When BaCu2SnS4 (trigonal P31) is measured, the electronic permittivity is 4.8 (film, spectroscopic ellipsometry). When BaCu$_{2}$SnS$_{4}$ in P3$_{1}$21, No. 152 is calculated with r2SCAN shifted to the HSE06 gap, the refractive index at long wavelengths is 2.63, the electronic permittivity is 6.90, the refractive index at 589 nm is 2.98, the birefringence at long wavelengths is 0.053, the birefringence at 589 nm is 0.003 and the onset of direct absorption at 1 per μm is 1.64 eV.
When CsRbHfCl$_{6}$ in P-31c, No. 163 is calculated with r2SCAN+rVV10 shifted to the HSE06 gap, the refractive index at 589 nm (across c) is 1.68 and the refractive index at 589 nm (along c) is 1.66.